Computed values

| Crystal | Space group | Case | Method | Remark | Result | experiment |
|---|---|---|---|---|---|---|
| Na2AlI3 | Immm | - | TASK | - | harmonic average of the effective mass of holes over crystal directions 0.425 m_0 | - |
| fergusonite LaNbO4 | C2/c | +2% biaxial strain in the (010) plane | PBEsol | - | lowest zone-centre optic mode frequency (negative when imaginary) 108.0 cm⁻¹; average high-frequency dielectric constant 4.887; orientationally averaged refractive index in the long-wavelength limit 2.211 | unstrained LaNbO4 (fergusonite, C2/c): refractive index = 2.187 (single crystal, greatest principal value) |
| BaAgZnGa2 | I-4m2, tetragonal | - | HSE06 | - | calculated energy gap 0.00 eV | - |
| Fe2Si | P-3m1 | +1% biaxial strain in the (0001) plane | WC | - | magnetization M 0.67 μ_B/atom | - |
| CuAuSb4 | Fdd2, orthorhombic | - | PBEsol | - | polycrystalline longitudinal elastic wave velocity v_l 3.545 km/s; aggregate shear-wave velocity V_S 1.548 km/s; Debye temperature (elastic) 180.1 K | - |
| Pb2STe | R-3m | at 2 GPa | LDA | - | volume 27.6 Å³ per atom | - |
| Cd4Cu | I4/mmm, tetragonal | - | PET-OMat-S (machine-learned potential) | - | lowest zone-centre optic mode frequency (negative when imaginary) 34.79 cm⁻¹ | - |
| Mg2BeHg3Se3Te3 | Cm | - | PBEsol | - | lowest zone-centre optic mode frequency (negative when imaginary) 26.03 cm⁻¹ | - |
| 4H-ZnS | - | - | PET-MAD-S 1.6 (machine-learned potential) | - | volume 19.6 Å³ per atom | volume = 19.81 Å³/atom (4-layer polytype, diffraction) |
| PoAlGaO4 | I-4m2, tetragonal | - | r2SCAN+D4 | - | static dielectric constant ε_0 8.3 | - |
| HgNi | Pm-3m, cubic | (001)-plane biaxial strain: -0.75% | HISS | - | electronic DOS in a window of about ±0.2 eV centered on the Fermi energy 0.349 states/eV per atom; ⟨v_F⟩ 9.904 10⁵ m/s; total energy per atom referenced to zero strain -0.196 meV atom⁻¹; mean in-plane stress σ_∥ (positive = tensile) 0.296 GPa | - |
| Cd3Mg2S4Se | R3m, rhombohedral | - | MACE-MPA-0 (machine-learned potential) | without LO-TO splitting | ω_max(Γ) 353 cm⁻¹ | - |
| RbBaF3 | R3c, rhombohedral | - | PBE0+SOC | without LO-TO splitting | ω_max(Γ) 356 cm⁻¹ | - |
| Ta2NbSi | Ama2, orthorhombic | (010)-plane biaxial strain: -0.5% | PBEsol | - | volume 16.2 Å³ per atom | - |
| RbTaSCl4 | C2, monoclinic | - | PET-OMAD-S (machine-learned potential) | - | enthalpy of formation -1.49 eV per atom | - |
| Li6TePo2 | Immm, orthorhombic | - | r2SCAN | - | average high-frequency dielectric constant 5.026; orientationally averaged refractive index in the long-wavelength limit 2.242 | - |
| Mg2ZnO3 | P-6m2, hexagonal | biaxially strained by +2% in the (0001) plane, cell otherwise fixed | GW (G0W0 from r2SCAN) | - | calculated minimum direct band gap 4.440 eV | - |
| BaPdGe3 | I4mm | at 0.5 GPa | r2SCAN | - | lattice constant a 4.579 Å; lattice parameter c 10.33 Å; crystallographic density D_x 7.076 g/cm3; mean NN distance 2.727 Å; minimum distance from Ba to its nearest neighbors 3.416 Å; first-shell Ba bond distance (max.) 3.654 Å | BaPdGe3 (I4mm) at ambient pressure: a = 4.551 Å (single crystal, single-crystal X-ray diffraction) |
| MgHgTe2 | P3m1 | - | SG4 | - | harmonic average of the effective mass of holes over crystal directions 0.127 m_0; modulus of rigidity (Hill average) 11.54 GPa; aggregate Young's modulus Y (VRH) 31.48 GPa; stiffness matrix element C11 56.23 GPa; stiffness matrix element C12 33.76 GPa | - |
| CaO2 | C2/c, monoclinic | - | PBEsol | - | volume 12.5 Å³ per atom | - |
| Mg2AsP7 | P1 | +1% biaxial strain in the (001) plane | HSE06 | - | lowest zone-centre optic mode frequency (negative when imaginary) 106.3 cm⁻¹ | - |
| LiBaGaBi2 | I-4m2 | on the lattice of LiBaAlBi2 | PBEsol+D3(BJ) | - | calculated energy gap 0.00 eV | - |
| Sc2AgCu | Cmcm, orthorhombic | - | PBEsol | - | bulk modulus B 94 GPa | - |
| corundum-type Ti2O3 | R-3c | - | TASK | - | electronic DOS in a window of about ±0.4 eV centered on the Fermi energy 0.485 states/eV per atom | - |